First-principles data

Within r²SCAN, monoclinic AgSi2Sb2As (Cc) is found to have a V/N of 26.3 Å^3/atom.
Within PET-MAD-S 1.6 (machine-learned potential), rhombohedral CuCo2Hf4 (R-3m) is found to have a V/N of 17.3 Å^3/atom.
tetragonal In2Cr5Ti (P-4m2) was studied in r²SCAN, where its V/N equals 14.3 Å^3/atom.
tetragonal GaNi2Mg (P4/mmm) was studied in SOGGA, where its V/N equals 12.7 Å^3/atom.
Within HSE06+D3(BJ), C6H4BCl3N2S (C2/m) is found to have a V/N of 14.1 Å^3/atom.
AgSnTlS3 (Cmcm) (+1.6% biaxial strain in the (001) plane) was studied in r²SCAN, where its V/N equals 24.6 Å^3/atom.
NiIrCu6 (P4/mmm) (+2% biaxial strain in the (001) plane) was studied in SOGGA, where its V/N equals 11.5 Å^3/atom.
Ti5Co4Al (P4/mmm) was studied in GGA-PBEsol, where its V/N equals 13.4 Å^3/atom.
Within SevenNet-0+D3(BJ) (machine-learned potential), orthorhombic TaLaO4 (Cmc2_1) (-1.5% strain applied along the [100] axis) is found to have a V/N of 13.7 Å^3/atom. In experiments on unstrained TaLaO4 (Cmc21), the volume is 13.70 Å³/atom (diffraction).
orthorhombic GeTiO3 (Amm2) was studied in GGA-PBEsol, where its V/N equals 12.0 Å^3/atom.
Within r²SCAN, cubic CuCo7 (Fm-3m) is found to have a V/N of 10.9 Å^3/atom.
Within PET-OMat-S (machine-learned potential), tetragonal Co4Mg2SrSi4 (I-42m) (at a pressure of 5 GPa) is found to have a V/N of 15.0 Å^3/atom.
Within HSE, trigonal Sc2LuLa3O9 (P3m1) ((0001) in-plane biaxial strain of -2%) is found to have a V/N of 13.8 Å^3/atom.
tetragonal Ag5FCl4 (I4/mmm) ((001) in-plane biaxial strain of +2.4%) was studied in GGA-PBEsol, where its V/N equals 20.9 Å^3/atom.
ScRhGaAl4 (P4/mmm) was studied in PET-OMat-S (machine-learned potential), where its V/N equals 17.1 Å^3/atom.
trigonal Pt2TiS2Se4 (P-3m1) ((0001) in-plane biaxial strain of -2%) was studied in r2SCAN+D3(BJ), where its V/N equals 20.7 Å^3/atom.